Simulation summary

Formula; Space group; Case; Theory; Remark; Result; measured
SrMg₂Sb₂; #164; under biaxial strain of +2% in the (0001) plane; WC; -; volume 30.5 A^3/atom; unstrained SrMg2Sb2 (P-3m1): volume = 29.96 Å³/atom (diffraction)
InAl3N4; P3m1; -; GGA-PBEsol; -; "mass density 4.487 g/cc; mean nearest-neighbour (NN) spacing 1.914 Å; unit-cell parameter a 3.207 Å; cell length c 10.46 Å; average of the 4 shortest interatomic distances from the In site 2.096 Å"; -
LiScAl₆; #225; -; PET-OMAD-S (machine-learned potential); -; ΔE_f -0.28 eV atom⁻¹; -
hcp lutetium; -; -; GGA-PBEsol; -; "orientation-averaged ρλ product 9.425 10⁻¹⁶ Ω m²; ρλ figure of merit for basal-plane transport 13.55 10⁻¹⁶ Ω m²; (ρλ)_c 5.859 10⁻¹⁶ Ω m²; Poisson's ratio from the Hill-averaged bulk and shear moduli 0.213; polycrystalline longitudinal sound velocity 3.047 km s⁻¹; transverse elastic wave velocity in the polycrystal 1.840 km s⁻¹"; Poisson's ratio = 0.261 (298 K), longitudinal speed of sound = 2.765 km/s (293 K), transverse speed of sound = 1.574 km/s (293 K)
BeZnS2; P-4m2; -; rSCAN; doubtful: it includes the strain energy of another functional's geometry; energy relative to the composition-weighted average of ZnS and BeS in their F4̄3m forms 34.26 meV atom⁻¹; -
ordered In₀.₅Al₀.₅N; #160; under biaxial strain of -1.5% in the (0001) plane; GGA-PBEsol; -; "unit-cell parameter a 3.251 Å; cell length c 16.54 Å; mass density 5.588 g/cc; mean nearest-neighbour (NN) spacing 1.942 Å; min. N–1NN distance 1.859 Å; largest N–ligand distance in the first coordination shell 2.169 Å"; -
AlB₂P₂As; #119; uniaxial strain ∥ [001]: +1%; PET-OMAD-S (machine-learned potential); -; volume 15.0 A^3/atom; -
rutile MgF2; P42/mnm; at 6 GPa; GW (G₀W₀@PBE); -; computed lowest direct bandgap 11.74 eV; MgF2 (P42/mnm) at ambient pressure: band gap = 12.2 eV